{"compound": "Co2MoHfSi4", "space_group": "#47", "method": "PBEsol", "computed band gap [eV]": 0.00}
{"compound": "ZnAs2F12", "space_group": "P-1", "system": "at 3 GPa", "method": "HSE06+D3(BJ)", "computed band gap [eV]": 6.97}
{"compound": "Cd5Hg2S7", "space_group": "#119", "method": "HSE06", "bulk modulus [GPa]": 59}
{"compound": "CoNi2Al", "space_group": "P4/mmm", "method": "AM05", "remark": "doubtful: it includes the strain energy of another functional's geometry", "formation energy [eV/atom]": -0.34}
{"compound": "HfZr2S2Se4", "space_group": "#156", "system": "(0001)-plane biaxial strain: -1.5%", "method": "r2SCAN+rVV10", "volume [Å³/atom]": 24.0}
{"compound": "Sr2MgHg3", "space_group": "Cm", "method": "MACE-MPA-0 (machine-learned potential)", "volume [Å³/atom]": 29.7}
{"compound": "In3Cd2ZnTi", "space_group": "#12", "method": "r²SCAN", "density [g/cm³]": 7.374, "mean distance to the nearest neighbour [Å]": 2.962, "lattice constant a [Å]": 10.21, "lattice constant b [Å]": 6.013, "lattice constant c [Å]": 6.054, "β of the conventional cell [°]": 124.2}
{"compound": "Mg2CuAlTe4", "space_group": "I-42m", "method": "vdW-DF", "elastic Debye temperature [K]": 204.6}
{"compound": "Mg2Si", "space_group": "Fm-3m", "system": "+0.8% uniaxial strain along [111]", "method": "r²SCAN", "remark": "without LO-TO splitting", "highest zone-center phonon [cm-1]": 287, "measured": "unstrained Mg2Si (Fm-3m): highest zone-centre phonon = 266.9 cm⁻¹ (300 K, infrared-active TO mode)"}
{"compound": "AgGaSe2 (silver selenogallate)", "space_group": "#115", "method": "PET-OMat-S (machine-learned potential)", "volume [Å³/atom]": 25.8, "measured": "AgGaSe2 (I-42d): volume = 24.42 Å³/atom (diffraction)"}
{"compound": "9R perovskite barium metasilicate", "system": "(0001)-plane biaxial strain: -0.75%", "method": "SCAN", "hole mass (harmonic mean over directions) [m_e]": 1.967}
{"compound": "Pt2GeSn", "space_group": "Pmma", "method": "HSE06", "computed band gap [eV]": 0.00}
{"compound": "K3Rb2AuO2Te", "space_group": "P-4m2", "method": "r²SCAN", "formation energy [eV/atom]": -1.19}
{"compound": "Co6PtMo", "space_group": "#123", "method": "PET-OMat-S (machine-learned potential)", "volume [Å³/atom]": 11.8}
{"compound": "B4BiAsSb2", "space_group": "#38", "method": "evGW0@r2SCAN", "computed smallest direct gap [eV]": 1.060, "median energy of the optical transitions [eV]": 5.317}
{"compound": "SnLu4Te4", "space_group": "#12", "method": "PBEsol", "volume [Å³/atom]": 29.6}
{"compound": "Au2GaSn2", "space_group": "Cmc21", "system": "+2.4% uniaxial strain along [010]", "method": "r²SCAN", "volume [Å³/atom]": 24.2}
{"compound": "LaFCl2", "space_group": "#194", "system": "(0001)-plane biaxial strain: +0.8%", "method": "rev-vdW-DF2", "energy relative to the unstrained cell [meV/atom]": 1.436, "mean in-plane stress, positive in tension [GPa]": 1.194}
{"compound": "TaNaAgLiTe4", "space_group": "#16", "system": "at the lattice parameters of LiAgCuTaTe4", "method": "GAM", "computed smallest direct gap [eV]": 0.914}
{"compound": "V3GeN2", "space_group": "#194", "method": "MACE-MPA-0 (machine-learned potential)", "bulk modulus [GPa]": 135}
{"compound": "Ga4CuMnSc2", "space_group": "#38", "method": "v2-sregTM", "computed band gap [eV]": 0.00}
{"compound": "CdNi4Y", "space_group": "#216", "method": "PBEsol", "formation energy [eV/atom]": -0.37}
{"compound": "L12 Pd3Cr", "system": "(001)-plane biaxial strain: +1.6%", "method": "WC", "density of states within about 0.4 eV of the Fermi level [states/eV per atom]": 1.200, "largest spin moment on one atom [μB]": 3.099}
{"compound": "Bi5SbS4Te5", "space_group": "#156", "system": "(0001)-plane biaxial strain: +1%", "method": "rev-vdW-DF2", "computed band gap [eV]": 0.16}